We ran GGA-PBEsol on CuAl2-type In2Ag (-2% isotropic strain within the (001) plane) and found that its minimum optical phonon frequency ω_min at the Γ point (imaginary modes negative) is 52.98 cm-1.

We ran r2SCAN meta-GGA on VTa2NbC2 in Pm and found that its volume is 13 A^3/atom.

When Al3InAs2Sb2 in R3m is calculated with AM05, the elastic modulus C13 is 29.85 GPa, the elastic modulus C33 is 109.9 GPa, the elastic modulus C44 is 26.74 GPa, the νH is 0.269, the theoretical Vickers hardness (Hv, empirical model) is 4.605 GPa and the vL (polycrystal) is 4.657 km/s.

We ran HSE06 hybrid DFT on wurtzite-derived beryllium silicon nitride and found that its cell parameter a is 4.963 Å, its cell length b is 5.729 Å, its c is 4.660 Å, its volumetric mass density is 3.264 g/cc and its average nearest-neighbor distance ⟨dNN⟩ is 1.739 Å. As measured, it has a = 4.977, b = 5.747, c = 4.674 Å (diffraction, on the paper's own axes) and a density of 3.24 g/cm³ (298 K, X-ray).